Simulation summary

| Formula | Space group | System | Method | Remark | Result | measured |
|---|---|---|---|---|---|---|
| NbMoPd | P4/nmm | - | PET-OMAD-S (machine-learned potential) | - | formation enthalpy -0.22 eV per atom | - |
| L12-ordered Cu3Ag | - | fixed PdCu3 cell | HSE06 hybrid DFT | - | min. optical phonon freq. at Γ (imag. as negative) 137.2 cm^-1 | - |
| SnNi | #194 | uniaxially strained by -0.75% along [0001] | DFT (PBEsol) | - | V/N 16.7 Å3/atom | unstrained SnNi (P63/mmc): volume 18.18 Å³/atom (diffraction) |
| ZnSrOTe | #186 | - | r2SCANh | - | calculated minimum vertical band gap 3.034 eV | - |
| InBiTa2O8 | P-1 | +1.6% biaxial strain in the (001) plane, other dimensions held | HSE06 hybrid DFT | without LO-TO splitting | highest Γ-point phonon frequency 879 cm^-1 | - |
| RuV | #65 | - | r2SCAN meta-GGA | - | min. optical phonon freq. at Γ (imag. as negative) 79.24 cm^-1 | - |
| CuLiAuPSe4 | #82 | uniaxially strained by +1.5% along [001] | HSE06 hybrid DFT | - | V/N 22.5 Å3/atom | - |
| alpha-PbO2-type SnO2 | Pbcn | +0.8% biaxial strain in the (001) plane | DFT (PBEsol) | without LO-TO splitting | highest Γ-point phonon frequency 702 cm^-1 | unstrained SnO2 (rutile, P42/mnm): highest zone-centre phonon 779.2 cm⁻¹ (powder, Raman) |
| ZnNiPdCa2 | #44 | - | DFT-LDA | - | N(E) within ~0.2 eV of EF 0.458 states/eV per atom | - |
| InAu2Pt | #119 | - | DFT (PBEsol) | - | N(E) within ~0.2 eV of EF 0.318 states/eV per atom; average electron speed at the Fermi level 9.077 10⁵ m/s; isotropic shear modulus μ (Hill approximation) 28.25 GPa; aggregate Young's modulus Y (VRH) 80.34 GPa; C11 198.7 GPa; C12 173.0 GPa | - |
| Th2N2Se | #164 | uniaxially strained by -1% along [1-100] | PET-OMat-S (machine-learned potential) | - | strain energy 0.864 meV per atom; σ_uniaxial (tensile > 0) -1.346 GPa | - |
| ScTlS2 | R-3m | - | r2SCAN meta-GGA | - | formation enthalpy -1.60 eV per atom | - |
| Rh6Gd2BC | #225 | - | MACE-MPA-0 (machine-learned potential) | - | isotropic shear modulus μ (Hill approximation) 67.23 GPa; aggregate Young's modulus Y (VRH) 179.3 GPa; C11 285.4 GPa; C12 127.1 GPa; C44 60.30 GPa; Poisson's ratio from the Hill-averaged bulk and shear moduli 0.334 | - |
| ordered Si0.5Sn0.5 | #156 | (10-10)-plane biaxial strain: +1.2% | DFT (PBEsol) | - | N(E) within ~0.2 eV of EF 0.196 states/eV per atom; intraband plasma frequency ωp (isotropic average) 2.297 eV; orientationally averaged ρλ figure of merit 50.47 10⁻¹⁶ Ω m²; strain energy 2.175 meV per atom; ⟨σ∥⟩ (tension positive) 1.187 GPa | - |
| Ga2Ti4VTa | #139 | (001)-plane biaxial strain: +2% | r2SCAN meta-GGA | without LO-TO splitting | highest Γ-point phonon frequency 277 cm^-1 | - |
| Ir2Si | #225 | - | HSE06 hybrid DFT | - | min. optical phonon freq. at Γ (imag. as negative) 154.2 cm^-1 | - |
| ordered ScIn0.75Ga0.25O3 | #2 | - | DFT (PBEsol) | - | min. optical phonon freq. at Γ (imag. as negative) -84.35 cm^-1; direction-averaged optical dielectric constant 4.973; mean long-wavelength refractive index 2.230 | - |
| CuTiHf | #123 | - | DFT (PBEsol) | - | ρ0λ along c 28.65 10⁻¹⁶ Ω m²; Poisson's ratio from the Hill-averaged bulk and shear moduli 0.309; longitudinal sound speed in the polycrystalline material 4.638 km s⁻¹; transverse elastic wave velocity in the polycrystal 2.438 km s⁻¹; Debye temperature from elastic wave velocities 319.0 K | - |
| RbLi2As | R-3m | - | PET-MAD-S 1.6 (machine-learned potential) | - | incompressibility 20 GPa | - |
| Bi2S3 (bismuth sulfide) | #12 | - | r2SCAN+rVV10 | - | formation enthalpy -0.49 eV per atom | Bi2S3 (Pnma): formation enthalpy -143.1 kJ/mol, or -0.2966 eV/atom (298 K, tabulated standard enthalpy of formation) |
| Au2AgCu | P4/mmm | - | HSE12s | - | N(E) within ~0.2 eV of EF 0.230 states/eV per atom; average electron speed at the Fermi level 13.32 10⁵ m/s | - |
| ordered Hf0.25Zr0.75Se0.25Te1.75 | #6 | - | r2SCAN+D3(BJ) | - | formation enthalpy -1.11 eV per atom | - |
| K2YBiSe4 | P2/m | - | HSE06 hybrid DFT | doubtful | harmonic mean of the directional hole effective masses 0.930 m₀ | - |
| Al2PdCuTi2 | #12 | - | DFT (PBEsol) | - | formation enthalpy -0.47 eV per atom | - |